Compound; Symmetry; System; Theory; Remark; Result; experiment
CaCu5-type LaNi5; P6/mmm; -; RPBE; -; mean atomic volume 14.8 Å^3/atom; volume 14.46 Å³/atom (diffraction)
tetragonal barium copper sulfur fluoride; P4/nmm; based on the r2SCAN crystal structure; r²SCAN with independent particles and HSE06's gap, where absorption reaches 1 per μm; -; calculated optical band gap 2.96 eV; band gap 3.2 eV (optical measurement)
monoclinic RbBiGeS₄; P2₁/c; -; revTPSS; -; "cell parameter a 6.595 Å; b-axis lattice constant 6.837 Å; cell length c 18.185 Å; lattice parameter β 107.76 °"; -
ZnCr2Se4; Fd-3m; -; r2SCAN; -; cell parameter a 10.532 Å; a = 10.44 Å (spinel)
PdPb2; I4/mcm; -; BLYP; -; enthalpy of formation -0.18 eV/atom; -
orthorhombic strontium zirconate; Pnma; -; revPBE+D3; -; "cell parameter a 5.840 Å; b-axis lattice constant 8.208 Å; cell length c 5.790 Å"; a = 4.1 Å (perovskite, on the paper's own axes)
monoclinic CsSbSe₂; P2₁/c; structure from r2SCAN with the rVV10 vdW correction; CAM-B3LYP; -; calculated direct band gap 4.64 eV; -
pyrochlore ytterbium titanate; -; -; BEEF-vdW; -; enthalpy of formation -3.03 eV/atom; -
monoclinic LaSbS₂Br₂; P2₁/c; -; r²SCAN0; -; "cell parameter a 8.780 Å; b-axis lattice constant 9.289 Å; cell length c 18.015 Å; lattice parameter β 103.64 °"; -
hexagonal cerium(III) oxide; -; -; optB86b-vdW; -; "cell parameter a 3.821 Å; cell length c 5.986 Å"; a = 3.888, c = 6.062 Å (hexagonal)
hexagonal rhenium tetraboride; P6₃/mmc; -; rVV10, Reuss's bound, as under hydrostatic pressure; -; K0 294 GPa; -
monoclinic boron sulfide; P2₁/c; -; BLYP; it relaxed far from the starting structure; "cell parameter a 9.113 Å; b-axis lattice constant 11.025 Å; cell length c 24.318 Å; lattice parameter β 62.89 °"; -
PbF2; Fm-3m; -; PBE+D3; -; K0 70 GPa; bulk modulus 61.07 GPa (fluorite, single crystal, from stiffness constants)
cubic HoIr; Pm3̄m; -; r²SCAN+D4; -; mean atomic volume 19.2 Å^3/atom; volume 19.36 Å³/atom (diffraction)
monoclinic Bi₄O₃(BO₃)₂; P2₁/c; -; r²SCANh; -; static dielectric constant 59.4; -
orthorhombic indium(I) iodide; Cmcm; -; r2SCAN; -; electronic contribution to the dielectric constant 8.20; electronic permittivity 7.7
monoclinic Ga₄SnS₇; Pc; -; revPBE; -; "cell parameter a 7.483 Å; b-axis lattice constant 6.610 Å; cell length c 12.870 Å; lattice parameter β 105.39 °"; a = 7.269, b = 6.361, c = 12.408 Å (293 K, X-ray diffraction, on the paper's own axes)
Cs2CuNbSe4; Fddd; -; r2SCAN; -; enthalpy of formation -1.18 eV/atom; -
ErSi; Cmcm; -; PET-OMat (a learned potential that was trained on PBE), at its own relaxed structure and not DFT's; -; enthalpy of formation -0.82 eV/atom; -
CdI2-type magnesium iodide; -; -; revPBE+D3; -; "cell parameter a 4.100 Å; cell length c 6.749 Å"; a = 4.15 Å (CdI2 type)
CsCl-type TlBr; Pm-3m; -; r2SCAN; -; TO phonon frequency at Γ 33.4 cm-1; zone-centre TO phonon 43 cm⁻¹ (table mostly at 300 K)
tetragonal dinickel boride; I4/mcm; -; revPBE; -; enthalpy of formation -0.28 eV/atom; formation enthalpy -63.8 kJ/mol (tetragonal, 298 K)
orthorhombic Rb₄Ge(P₂Se₆)₂; Pca2₁; -; BEEF-vdW; -; enthalpy of formation -0.57 eV/atom; -
antifluorite sodium selenide; Fm3̄m; -; r²SCAN-L; -; enthalpy of formation -1.22 eV/atom; formation enthalpy -342 kJ/mol (298 K, thermochemical tables)
γ-cesium lead iodide; -; -; rev-vdW-DF2; -; "cell parameter a 9.138 Å; b-axis lattice constant 12.505 Å; cell length c 8.204 Å"; a = 10.45, b = 4.796, c = 17.76 Å (295 K, diffraction, on the paper's own axes)
trippkeite (copper(II) metaarsenite); -; -; r²SCAN+D3; with HSE06's ε∞; maximum phonon frequency at Γ with the non-analytical term correction 788 cm-1; -
monoclinic KSi₂P₃; C2/c; based on the r2SCAN crystal structure; r²SCAN0; -; calculated direct band gap 2.59 eV; -
perovskite samarium chromite; -; -; revPBE+D3; -; enthalpy of formation -2.74 eV/atom; -
hexagonal AlTi₄N₃; P6₃/mmc; -; AM05; -; "c33 388 GPa; c44 170 GPa; c66 163 GPa"; -
monoclinic potassium ytterbium tungstate; -; -; r²SCAN+rVV10; in its own antiferromagnetic order; magnetization M 0.00 μ_B/atom; -
monoclinic TaPt₃; P2₁/m; -; r²SCAN0; -; "cell parameter a 4.871 Å; b-axis lattice constant 5.525 Å; cell length c 9.268 Å; lattice parameter β 100.77 °"; -
CsGeI3; R3m; -; PBE; -; enthalpy of formation -0.85 eV/atom; -